Simulation summary

Sn2GeSi5 (No. 25) was studied in PBE, where its G_Hill equals 46.05 GPa and its Young's modulus (Voigt–Reuss–Hill average) equals 112.2 GPa.
Within GLLB-SC, Ge3Si3N8 (No. 146) (remark: doubtful) is found to have a hole eff. mass (directional harmonic avg.) of 1.448 m_e.
PbH2 (Pnma) was studied in PBE0@PBE, where its theoretical direct gap E_g,dir equals 2.182 eV.
KLaNbRuO6 (No. 216) was studied in r2SCAN (remark: doubtful), where its net magnetic moment μ equals 0.1 μB per atom.
Cd3ZnSSe3 (Cm) was studied in PET-OMAD-S (machine-learned potential), where its mean atomic volume equals 26 Å³/atom.
Within PBE, GeSi3 (No. 160) (+4.5% biaxial strain parallel to (0001), zero out-of-plane strain) is found to have an energy relative to the unstrained structure of 50.47 meV/atom and an avg. in-plane stress (+ = tension) of 7.611 GPa.
Within PBEsol, MgAgZn2 (Fm-3m) (at 8 GPa) is found to have a softest optical mode frequency at q = 0 (negative if unstable) of 144.7 cm^-1.
gallium(III) fluoride (No. 167) was studied in r2SCAN, where its mean atomic volume equals 12 Å³/atom. In the lab, it shows a volume of 11.77 Å³/atom (293 K, diffraction).
Within PBEsol, scandium orthoarsenate (No. 88) is found to have an enthalpy of formation of -2.3 eV/atom.
Within PBEsol, LiCrS2 (C2/m) is found to have a cell parameter a of 5.818 Å, a b of 3.442 Å, a lattice parameter c of 5.958 Å, a density of 3.425 g cm⁻³, an average nearest-neighbour interatomic distance of 2.418 Å and a ∠(a, c) of the conventional cell of 90.46 °. Experimentally, LiCrS2 (ordered NiAs type, P-3m1) has a density of 3.26 g/cm³ (X-ray density, X-ray diffraction).
rocksalt indium monophosphide (No. 225) was studied in PBEsol, where its N(E) within ~0.2 eV of E_F equals 0.525 states/eV per atom, its mean Fermi speed equals 7.482 10⁵ m/s, its G_Hill equals 38.69 GPa, its Young's modulus (Voigt–Reuss–Hill average) equals 100.8 GPa and its energy relative to zinc blende equals 178.5 meV/atom. In the lab, InP (F-43m) shows a shear modulus of 34 GPa and a Young's modulus of 95 GPa (polycrystal).
Cr3SiP (No. 113) was studied in PBEsol, where its density equals 5.443 g cm⁻³, its average nearest-neighbour interatomic distance equals 2.253 Å, its cell parameter a equals 5.333 Å, its lattice parameter c equals 4.614 Å and its avg. NN distance at the Si site (14 neighbors) equals 2.815 Å.
Within PBEsol, cubic tripotassium bismuthide (No. 225) is found to have a bulk modulus B of 13 GPa.
Within PBEsol, AuIn2 (No. 164) is found to have a density of 10.51 g cm⁻³, an average nearest-neighbour interatomic distance of 2.818 Å, a cell parameter a of 3.489 Å, a lattice parameter c of 6.391 Å and an avg. NN distance at the In site (12 neighbors) of 3.242 Å. As measured, AuIn2 (Fm-3m) has a density of 10.3 g/cm³.
A two-dimensional (2D) nanosheet of W2S3Se (uniaxial strain ε_yy = -1%, y in-plane and ⊥ shortest lattice vector) was studied in PBEsol (remark: doubtful), where its ionization potential equals 5.3 eV.
Within SCAN, antiperovskite ZnCNi3 ((001) plane strained biaxially by +3%) is found to have a N(E) within ~0.2 eV of E_F of 0.771 states/eV per atom, an energy relative to the unstrained structure of 22.39 meV/atom and an avg. in-plane stress (+ = tension) of 11.14 GPa.